Formula, Space group, System, Functional, Volume [Å³/atom], experiment
full-Heusler MnNi2Al, -, +3% strain applied along the [001] axis, DFT-PBEsol, 11.7, -
Hf2NbTiSi4, Pm, -, DFT-PBEsol, 15.8, -
clinoenstatite (magnesium metasilicate), -, "(010) biaxial strain, ε = -0.8%", DFT-r2SCAN, 10.3, unstrained MgSiO3 (P21/c): volume 10.61 Å³/atom (diffraction)
ZrTi5, "P-6m2, no. 187", +2% strain applied along the [11-20] axis, PET-MAD-S 1.6 (machine-learned potential), 18.6, -